Computed values

* Pt$_{4}$NbV$_{3}$ (I4/mmm): PBEsol volume 14.3 Å3/atom
* germanium disulfide (I$\bar{4}$2d), uniaxial strain ε = +2.4% along [110]: MACE-MPA-0 (machine-learned potential) volume 25.6 Å3/atom [observed: unstrained GeS2 (I-42d): volume = 22.88 Å³/atom (diffraction)]
* Na$_{2}$AsPS$_{4}$ (P1), uniaxial strain ε = +2% along [001]: optB86b-vdW volume 22.7 Å3/atom
* purple plague (AuAl2) (Fm-3m): PET-MAD-S 1.6 (machine-learned potential) volume 18.3 Å3/atom [observed: volume = 18.00 Å³/atom (diffraction)]
* PdF4 (Fdd2): r2SCAN+D3(BJ)-ATM volume 12.3 Å3/atom [observed: volume = 12.57 Å³/atom (diffraction)]
* Ag2CdSiS4 (Pmn21): r2SCAN volume 22.2 Å3/atom
* Ta4Al3GaB4 (Cm): MACE-MPA-0 (machine-learned potential) volume 12.6 Å3/atom
* ScPdCuGe2 (I-4m2), -2.4% biaxial strain in the (001) plane: PBEsol volume 15.7 Å3/atom
* Cs$_{2}$RbNi$_{3}$H$_{9}$ (R$\bar{3}$m): HSE06 volume 13.2 Å3/atom
* Cu$_{2}$AlBSe$_{4}$ (I$\bar{4}$), uniaxial strain ε = -1.5% along [001]: HSEsol volume 18.8 Å3/atom
* Zn3SSeTe (Cm): PBEsol volume 22.9 Å3/atom
* Au$_{5}$Ni (P4/mmm): SOGGA volume 15.6 Å3/atom
* brookite TiO2 (Pbca), +1.6% uniaxial strain along [001]: r2SCAN volume 10.8 Å3/atom [observed: unstrained TiO2 (Pbca): volume = 10.72 Å³/atom (diffraction)]
* SrPdAg4 (P-6m2): PET-OMAD-S (machine-learned potential) volume 20.1 Å3/atom
* Cd$_{4}$STe$_{3}$ (P3m1): r2SCAN+D3(BJ) volume 32.1 Å3/atom
* Pb$_{3}$HgS$_{2}$Te$_{2}$ (P3m1): HSE06 volume 37.7 Å3/atom
* Ca$_{5}$VO$_{6}$ (C2/m): AM05 (remark: not the ground state) volume 12.8 Å3/atom
* K2PBr5 (I4mm): PBEsol volume 32.6 Å3/atom
* Sr$_{2}$Mg$_{2}$PdPtSi$_{4}$ (C222): WC volume 19.2 Å3/atom
* zirconium monogermanide (Fm$\bar{3}$m): PET-OMAD-S (machine-learned potential) volume 19.8 Å3/atom
* Mg$_{2}$RuGa$_{3}$ (R$\bar{3}$m): r2SCAN+D3(BJ)+SOC volume 16.1 Å3/atom
* InGaTe$_{2}$ (P4/mmm), at a pressure of 6 GPa: r2SCAN volume 25.3 Å3/atom
* omega-phase niobium, uniaxial strain ε = -1.5% along [1$\bar{1}$00]: PET-OMAD-S (machine-learned potential) volume 17.8 Å3/atom [observed: unstrained Nb (Im-3m): volume = 17.98 Å³/atom (diffraction)]
* tetragonal PbTiO3 (P4mm), +1.5% biaxial strain in the (110) plane: SCAN+rVV10 volume 12.9 Å3/atom [observed: unstrained PbTiO3 (P4mm): volume = 12.68 Å³/atom (298 K, diffraction)]
* A15 Mo$_{3}$Ir: r2SCAN volume 15.3 Å3/atom
* MgCdSSe (P3m1), +1% biaxial strain in the (0001) plane: LDA volume 25.4 Å3/atom
* TiAuGa (F$\bar{4}$3m): PBEsol volume 18.2 Å3/atom
* Zn$_{5}$SSe$_{4}$ (R3m), +1.2% (11$\bar{2}$0) biaxial strain: MACE-MPA-0+D3(BJ) (machine-learned potential) volume 22.5 Å3/atom
* D022 NbNi$_{3}$, uniaxial strain ε = +2% along [001]: LDA volume 11.8 Å3/atom [observed: unstrained NbNi3 (I4/mmm): volume = 12.14 Å³/atom (diffraction)]
* Zn3S2Te (R3m): Stillinger-Weber (force field) volume 22.9 Å3/atom
* Cs$_{4}$TlBr$_{5}$ (I4): HSE12s volume 47.1 Å3/atom
* Cs$_{2}$CdSe$_{2}$ (Ibam): LC-ωPBE+SOC volume 38.1 Å3/atom